crystal, space group, theory, result, experiment
Ni4P7, R3, DFT (r2SCAN), density 4.75 g/cm³; energy above competing phases 181 meV/atom; cohesive energy 4.11 eV/atom; states at Fermi level 0.38 per eV per atom, -
MoSb2O6, Fmm2, r2SCANh, volume 14.4 Å³/atom, MoSb2O6 (P-1): volume 14.04 Å³/atom (diffraction)
NaLaS2, P63/mmc, r2SCAN+rVV10, net magnetic moment 0.00 μB/atom, -
InCl, Pnma, r2SCAN+rVV10, formation energy -0.99 eV/atom, InCl (α): formation enthalpy -186.19 kJ/mol (298 K)